With HSE06, we obtain for CdZnSe2 (R3m) a calculated band gap Eg of 1.69 eV. Experiment gives CdZnSe2 (alloy, F-43m) a band gap of 2.1 eV (experimental value quoted from Adachi's 2009 compilation).

Calculations on CaSn2Te3 (P-3m1) with BLYP yield a calculated band gap Eg of 0.84 eV.

Calculations on IrRhCdPb (F4̄3m, no. 216) with HSE06 yield a calculated band gap Eg of 0.00 eV.

Calculations on ZrPtO₄ (I4₁md, no. 109) with HSEsol yield a calculated band gap Eg of 2.79 eV.

With HSE06, we obtain for Ba₂SrZn (P4mm, no. 99) a calculated band gap Eg of 0.00 eV.

With HSE06, we obtain for SnGe₂ (P3̄m1, no. 164) ((0001) plane strained biaxially by +1%, remaining dimensions unchanged) a calculated band gap Eg of 0.00 eV.

Calculations on Li₂LuYSe₄ (P2/m, no. 10) with r2SCAN+D3(BJ) yield a calculated band gap Eg of 2.01 eV.

Calculations on half-Heusler ZrRhSb with r2SCAN yield a calculated band gap Eg of 1.30 eV.

Calculations on ZrIr₂Co (C2/m, no. 12) with PBEsol yield a calculated band gap Eg of 0.00 eV.

With HSE06@PBE, we obtain for Na₈SeS₃ (Pm3̄m, no. 221) a calculated band gap Eg of 3.33 eV.

Calculations on PbBiVO5 (P-1) (at 10 GPa) with r2SCANh yield a calculated band gap Eg of 3.46 eV.

With r2SCAN, we obtain for Cd₅SnS₄Se₂ (P3̄m1, no. 164) a calculated band gap Eg of 0.00 eV.

Calculations on anhydrous copper nitroprusside (FeCuC₅N₆O) ((001) in-plane biaxial strain of +1.2%) with PBEsol+U yield a calculated band gap Eg of 2.61 eV.

With r2SCAN+D4, we obtain for K2NaLiTeSe (I212121) a calculated band gap Eg of 2.86 eV.

Calculations on RbPN₂ (Fd3̄m, no. 227) with r2SCAN yield a calculated band gap Eg of 3.56 eV.

With GW (G0W0@r2SCAN), we obtain for BaPO3 (Fm-3m) a calculated band gap Eg of 1.87 eV.

With r2SCAN, we obtain for InAlP₂ (Pmm2, no. 25) a calculated band gap Eg of 1.80 eV. Experiment gives Al0.5In0.5P (alloy, F-43m) a smallest direct gap of 2.61 eV (film, 6e+17 carriers per cm³, p-type cladding layer in laser structure, photoreflectance).

With PBEsol, we obtain for Cs₂SiS₃ (C2/m, no. 12) (ε_[010] = -1.5%, uniaxial) a calculated band gap Eg of 2.86 eV.

With LDA, we obtain for Ge₅C₃ (Cm, no. 8) ((001) in-plane biaxial strain of +2%) a calculated band gap Eg of 0.00 eV.

Calculations on α-gallium mononitride (+2.4% axial strain along [112̄0] at fixed cross-section) with r2SCAN yield a calculated band gap Eg of 2.11 eV. Measurements on unstrained GaN (wurtzite, P63mc) find a band gap of 3.39 eV (298 K).

With r2SCANh, we obtain for KPbSb (P6₃mc, no. 186) a calculated band gap Eg of 0.76 eV.

Calculations on In4Co4BiSb3 (P-43m) (+2% uniaxial strain along [110]) with OFR2 yield a calculated band gap Eg of 0.00 eV.

Calculations on Zn2Ge (Fm-3m) (on the lattice of Zn2Si) with HSE06 yield a calculated band gap Eg of 0.00 eV.

Calculations on Sc₅In₃N₈ (Pmmm, no. 47) with OFR2 yield a calculated band gap Eg of 0.93 eV.

With HSE06, we obtain for HfCuIn (P6₃/mmc, no. 194) a calculated band gap Eg of 0.00 eV.

Calculations on MgTiFe₄ (F4̄3m, no. 216) with HSE06 (remark: doubtful) yield a calculated band gap Eg of 0.00 eV.

With HSE06, we obtain for ZnSnN₂ (zinc tin nitride) (I4̄2d, no. 122) (lattice fixed to that of ZnTiN₂) a calculated band gap Eg of 1.57 eV.

With r2SCAN+D4, we obtain for MgHg₄Se₅ (I4̄, no. 82) (remark: doubtful: the gap is so narrow that the bands may be crossed or inverted) a calculated band gap Eg of 0.10 eV.

With HSE06, we obtain for LaY₂In (P4/mmm, no. 123) a calculated band gap Eg of 0.00 eV.

Calculations on MgCd₃Se₄ (P4̄3m, no. 215) with HISS yield a calculated band gap Eg of 2.38 eV.

Calculations on In₂C (P6₃/mmc, no. 194) with WC yield a calculated band gap Eg of 0.00 eV.

With LC-ωPBE, we obtain for Cd₃Se₂Te (C222, no. 21) a calculated band gap Eg of 5.73 eV.